| crystal | symmetry | expt. | theory | remark | result |
|---|---|---|---|---|---|
| β-Li3PO4 | - | - | DFT (r2SCAN) | - | high-frequency dielectric constant ε_∞ (r2SCAN) 2.44 |
| orthorhombic Cr7B10 | Cmmm | - | DFT (r2SCAN) | - | formation enthalpy -0.36 eV atom⁻¹ |
| Bi2Se3 | C2/m | Bi2Se3 (layered, ambient-pressure phase, R-3m): band gap 0.16 eV (optical) | hybrid DFT (HSE06) | - | theoretical band-gap energy 0.91 eV |
| Sm2RhAg | Fm-3m | - | DFT (PBE) | - | mass per unit volume 9.11 g cm⁻³; energy above the lowest-energy combination of other phases 31 meV/atom; electronic DOS g(E_F) 0.72 per eV per atom |
| Li2BeGeO4 | P21/c | - | r2SCAN+rVV10 | - | mass per unit volume 3.51 g cm⁻³; energy above the lowest-energy combination of other phases 23 meV/atom; cohesive energy 5.21 eV atom⁻¹ |
| tetragonal URh2In | I4/mmm | - | DFT (r2SCAN) | - | net magnetic moment μ 0.56 μ_B/atom |
| LaIrBeH | P4/nmm | - | DFT (r2SCAN) | - | mass per unit volume 9.07 g cm⁻³; cohesive energy 4.87 eV atom⁻¹; electronic DOS g(E_F) 0.30 per eV per atom |
| LiNbO3 | C2/m | LiNbO3 (R3c): density 4700 kg/m³ (single crystal, trigonal 3m) | DFT (r2SCAN) | - | mass per unit volume 4.00 g cm⁻³; energy above the lowest-energy combination of other phases 75 meV/atom; cohesive energy 6.03 eV atom⁻¹ |
| tetragonal SrMgFeH5 | I4/mmm | - | hybrid DFT (HSE06) | - | theoretical smallest direct gap 1.82 eV |
| rhombohedral LaPaO4 | R-3m | - | DFT (r2SCAN) | - | formation enthalpy -3.99 eV atom⁻¹ |
| Cr5O12Cl3 | R3 | - | r2SCAN+rVV10 | the magnetic order is undecided | net magnetic moment μ 0.15 μ_B/atom |
| Ti3Ni3ZnSi2 | P-62m | - | DFT (r2SCAN) | - | formation enthalpy -0.64 eV atom⁻¹ |
| cubic Fe2AlTe4 | Fd-3m | - | DFT (r2SCAN) | - | formation enthalpy -0.16 eV atom⁻¹ |
| triclinic MnVO2F4 | P1 | - | r2SCAN+U | the magnetic order is undecided | site magnetic moment (max.) 3.26 μ_B; spontaneous magnetization 0.48 T; ferromagnetic stabilization energy relative to the lowest competing magnetic order 0.3 meV per magnetic atom |
| tetragonal NaAlSiO4 | I-4 | - | AFQMC on cohesion (with the RPA's size correction) | - | atomisation energy per atom calculated with AFQMC 5.94 eV atom⁻¹; proportion of the cohesion energy arising from correlation effects 29 % |
| rhombohedral Pb2P2Se6 | R-3 | - | r2SCAN+rVV10 | - | volume 27.8 A^3/atom |
| orthorhombic Rb2CuSb | Cmme | - | HSEsol | - | net magnetic moment μ 0.00 μ_B/atom |
| rhombohedral LaLuO3 | R3c | - | hybrid DFT (HSE06) | - | volume 15.1 A^3/atom |
| orthorhombic CsLiNpSe2S | Cmcm | - | DFT (r2SCAN) | - | incompressibility 28 GPa |
| tetragonal TbCo4B4 | P4_2/nmc | - | DFT (PBE) | - | mass per unit volume 8.29 g cm⁻³; energy above the lowest-energy combination of other phases 19 meV/atom; electronic DOS g(E_F) 0.68 per eV per atom |
| VOF | Pmn21 | - | r2SCAN+U | - | site magnetic moment (max.) 1.52 μ_B; spontaneous magnetization 0.71 T; ferromagnetic stabilization energy relative to the lowest competing magnetic order 4 meV per magnetic atom |
| Cr3O2F5 | C2/c | - | r2SCAN+U | - | formation enthalpy -2.71 eV atom⁻¹ |
| orthorhombic Rb3Co2O5 | Cmc2_1 | - | r2SCAN+U | - | site magnetic moment (max.) 2.89 μ_B; spontaneous magnetization 0.06 T; ferromagnetic stabilization energy relative to the lowest competing magnetic order -316 meV per magnetic atom |
| monoclinic LiAl(CN2)2 | C2/m | - | hybrid DFT (HSE06) | - | theoretical band-gap energy 4.67 eV |